Within LDA, SiC (Imm2) (+1.5% equibiaxial strain in (001)) is found to have a cell volume per atom of 11.4 Å³ per atom. Experiment gives unstrained SiC (R3m) a volume of 10.33 Å³/atom (diffraction).
Within GAM, In₃AlAs₂Sb₂ (P3m1) (under uniaxial strain of -1% in the [0001] direction) is found to have a cell volume per atom of 32.6 Å³ per atom.
the potassium aluminum hydride K₂AlH₅ (P4/mmm) was studied in PBEsol, where its cell volume per atom equals 15.0 Å³ per atom.
Within HSE06, the barium gold oxide Ba₂AuO₃ (Immm) is found to have a cell volume per atom of 18.4 Å³ per atom.
Within HSE06, AuCuInGaTeSe₃ (P1) is found to have a cell volume per atom of 26.2 Å³ per atom.
Within r2SCAN+rVV10, Ta5Mo3 (Im-3m) is found to have a cell volume per atom of 17.0 Å³ per atom.
Ga₄AlAs₃N₂ (C2) (at 12 GPa) was studied in HSE06, where its cell volume per atom equals 15.7 Å³ per atom.
Within HSE06, Cd₄MnSeTe₄ (R3m) (remark: not the ground state) is found to have a cell volume per atom of 33.5 Å³ per atom.
BaPbTe2 (R-3m) was studied in PET-OMAD-S (machine-learned potential), where its cell volume per atom equals 37.8 Å³ per atom.
Within PET-OMat-S (machine-learned potential), intermetallic Zr₃CuGa₅ (P6̄2m) is found to have a cell volume per atom of 17.4 Å³ per atom.
intermetallic YScCu (P4/nmm) was studied in PBEsol, where its cell volume per atom equals 21.8 Å³ per atom.
Cd7S3SeTe3 (R3m) was studied in Stillinger-Weber (force field), where its cell volume per atom equals 28.9 Å³ per atom.
Within rVV10, the gallium sulfide GaS (R3̄m) is found to have a cell volume per atom of 22.5 Å³ per atom. Experimentally, GaS (P63/mmc) has a volume of 21.57 Å³/atom (diffraction).
monoclinic Y₂O₃ (C2/m) was studied in PBEsol, where its cell volume per atom equals 13.5 Å³ per atom. Experiment gives Y2O3 (Ia-3) a volume of 14.81 Å³/atom (diffraction).
Within AM05, SnSi3 (P3m1) (at 4 GPa) is found to have a cell volume per atom of 22.3 Å³ per atom.
Within r2SCAN, the lanthanum scandium indium nitride LaSc₂InN₄ (P4/mmm) is found to have a cell volume per atom of 13.9 Å³ per atom.